First-principles data

compound & symmetry & system & theory & calculated smallest direct gap [eV] & expt. \\
\hline
rock-salt SrTe & Fm$\bar{3}$m & -2.4% biaxial strain in the (111) plane & PBE0 & 3.733 & unstrained SrTe (Fm-3m): smallest direct gap 3.6 eV (optical spectroscopy) \\
LuYLa$_2$O$_6$ & Pm & - & r²SCAN & 4.790 & - \\
Sc$_2$Ge$_2$S$_5$ & P$\bar{3}$m1 & - & GW (G0W0@PBE) & 1.257 & - \\
tetragonal WO$_3$ & P4/nmm & -1.5% biaxial strain in the (100) plane, other dimensions held & r²SCAN & 0.968 & unstrained WO3 (P21/c): smallest direct gap 3.5 eV (direct optical gap, photoelectrochemical) \\
Y$_2$MgS$_4$ & P$\bar{6}$m2 & - & GGA-PBE & 1.960 & - \\
Li$_6$S$_2$HI & C2 & -3% biaxial strain in the (001) plane & HSE06@PBE & 4.796 & - \\
ordered In$_{0.5}$Ga$_{1.5}$O$_3$ & Cm & - & revPBE & 1.485 & In0.5Ga1.5O3 (alloy, monoclinic beta-Ga2O3 type (dominant), C2/m): band gap 4.55 eV (film) \\
In$_2$CuLiSe$_4$ & I$\bar{4}$ & -3.6% biaxial strain in the (001) plane, other dimensions held & PBE+D3 & 0.516 & unstrained In2CuLiSe4 (alloy, I-42d): band gap 1.5 eV \\